| compound | space group | system | measured | method | remark | highest-frequency Γ mode without LO–TO splitting [cm^-1] |
|---|---|---|---|---|---|---|
| Pb₃CdTe₄ | Cmmm, no. 65 | - | - | GFN1-xTB (tight binding) | without LO-TO splitting | 156 |
| ordered AuGaS₁.₅Se₀.₅ | P3m1, no. 156 | at 3 GPa | - | HSE06+D3(BJ) | without LO-TO splitting | 379 |
| ordered Zr₀.₅Ti₀.₅NiGe₂ | P4mm, no. 99 | - | - | GGA-PBEsol | without LO-TO splitting | 276 |
| wurtzite gallium monoarsenide | P6₃mc, no. 186 | -1% isotropic strain within the (11-20) plane | GaAs (P63mc): highest zone-centre phonon 267 cm⁻¹ (nanostructure, Raman scattering at room temperature) | r²SCAN | without LO-TO splitting | 270 |
| SbS₂ | C2/m, no. 12 | - | - | PET-MAD-S 1.6+D3(BJ) (machine-learned potential) | without LO-TO splitting | 491 |
| NaAgTe | F-43m | - | - | PET-MAD-S 1.6 (machine-learned potential) | without LO-TO splitting | 178 |
| Cd3BeS3Te | P3m1 | - | - | r²SCAN | without LO-TO splitting | 602 |
| Y3Sc2GaN6 | P3m1 | - | - | PET-OMat-S (machine-learned potential) | without LO-TO splitting | 593 |
| HgIn₄As₄Se | R3m, no. 160 | - | - | SevenNet-l3i5+D3(BJ) (machine-learned potential) | without LO-TO splitting | 215 |
| Bi₃SbS₄Br₄ | P1, no. 1 | - | - | rVV10 | without LO-TO splitting | 291 |
| Li2NbSbO6 | R-3 | - | - | r²SCAN | without LO-TO splitting | 847 |
| TiSi₄C₅ | Imm2, no. 44 | - | - | GGA-PBEsol | without LO-TO splitting | 845 |